Calculated properties

With DFT (PBE), we obtain for MnCoNi$_6$ in C2/m, No. 12 (-0.5% equibiaxial strain in (001)) a maximum distance from Co to its first-shell neighbors of 2.493 angstrom and a strain component in the direction normal to (001) of 0.471 %.
Calculations on CsBa$_2$PI$_2$ in P$\bar{6}$m2, No. 187 (in the unit cell of CsBa$_2$PBr$_2$) with PBE0 yield a theoretical bandgap of 2.37 eV.
Calculations on MgO in Fm-3m (+2% uniaxial strain along [111]) with DFT (PBEsol) yield a softest optical mode frequency at q = 0 (negative if unstable) of 378.6 1/cm, an average ε$_∞$ of 3.185, a directionally averaged long-wavelength refractive index of 1.785 and a birefringence n$_∥$ − n$_⊥$ relative to the optic axis of 0.010. Experimentally, unstrained MgO (Fm-3m) has an electronic permittivity of 2.95 (table mostly at 300 K) and a refractive index of 1.66 (polycrystal, at 4300 nm, hot-pressed).
With DFT (PBEsol), we obtain for α-AlAsO$_4$ (biaxially strained by +4.5% in the (0001) plane, cell otherwise fixed) an energy difference ΔE with respect to the unstrained lattice of 9.188 meV atom⁻¹ and a half-trace of the in-plane stress tensor (compression negative) of 2.511 GPa.
Calculations on Sr$_2$MoMnO$_6$ in P4/mmm, No. 123 with DFT-LDA yield a crystallographic density D$_x$ of 6.160 g cm⁻³, an average nearest-neighbour interatomic distance of 2.047 angstrom, a lattice constant a of 3.872 angstrom, a lattice constant c of 7.589 angstrom and an average nearest-neighbor distance at the 6-coordinate Mn site of 1.915 angstrom. Experiment gives Sr2MoMnO6 ((NH4)3FeF6 type, Fm-3m) a density of 5.516 g/cm³ (X-ray density).
With r2SCAN+D3(BJ), we obtain for Ga2TeSe in R3m (-2.25% biaxial strain in the (0001) plane) an energy difference ΔE with respect to the unstrained lattice of 9.850 meV atom⁻¹ and a half-trace of the in-plane stress tensor (compression negative) of -2.627 GPa.
Calculations on GaAl$_2$As$_3$ in Cm, No. 8 (Cm configuration, 39% heteroatomic pairs) with DFT (PBEsol) yield a bulk modulus B$_0$ of 72 GPa.
With DFT-LDA, we obtain for B$_3$SbP$_2$ in Cc, No. 9 an electron band mass of 0.29 m_0.
With DFT-LDA, we obtain for BiPSTe$_2$ in R3m, No. 160 a softest optical mode frequency at q = 0 (negative if unstable) of 38.83 1/cm.
With SevenNet-0+D3(BJ) (machine-learned potential), we obtain for cadmoselite (CdSe) a C$_{44}$ of 10.08 GPa, a Poisson's ratio (Hill) of 0.395, a polycrystalline longitudinal sound velocity of 3.450 km/s, a transverse acoustic velocity v$_T$ in polycrystalline form of 1.436 km/s and a Debye temperature derived from elastic moduli of 157.8 K. In experiments on it, the C44 is 13.2 GPa, the Poisson's ratio is 0.37, the longitudinal speed of sound is 3.68 km/s (polycrystal, 295 K, ultrasonic pulse-echo), the transverse speed of sound is 1.622 km/s (polycrystal, 295 K, ultrasonic pulse-echo) and the Debye temperature is 180 K.
With DFT (PBE), we obtain for AgInSe2 in I4/mcm an electronic density of states near the Fermi level (within about 0.2 eV) of 0.028 states/eV per atom.
Calculations on 1T-PtSe$_2$ in P$\bar{3}$m1, No. 164 with PBE+D3(BJ) yield an average volume per atom of 19.8 Å3/atom. Experimentally, PtSe2 (P-3m1) has a volume of 20.18 Å³/atom (diffraction).
With PET-OMat-S (machine-learned potential), we obtain for Ru3MnO8 in C2/m a bulk modulus B$_0$ of 193 GPa.
With DFT-LDA, we obtain for a sheet of MoReSe4 (-1.6% uniaxial strain in its plane, at right angles to a shortest lattice vector) an electronic density of states near the Fermi level (within about 0.2 eV) of 0.489 states/eV per atom.
Calculations on tetragonal SrSnO3 in I4/mcm with r2SCAN meta-GGA yield an average volume per atom of 13.3 Å3/atom. Experiment gives SrSnO3 (Pnma) a volume of 13.13 Å³/atom (diffraction).
With DFT (PBE), we obtain for CoCuAl$_2$ in P4/mmm, No. 123 (P = 5 GPa) a lattice constant a of 2.858 angstrom, a lattice constant c of 5.921 angstrom, a crystallographic density D$_x$ of 6.057 g cm⁻³, an average nearest-neighbour interatomic distance of 2.479 angstrom, a shortest bond length from Al to its first coordination sphere of 2.452 angstrom and a maximum distance from Al to its first-shell neighbors of 3.144 angstrom.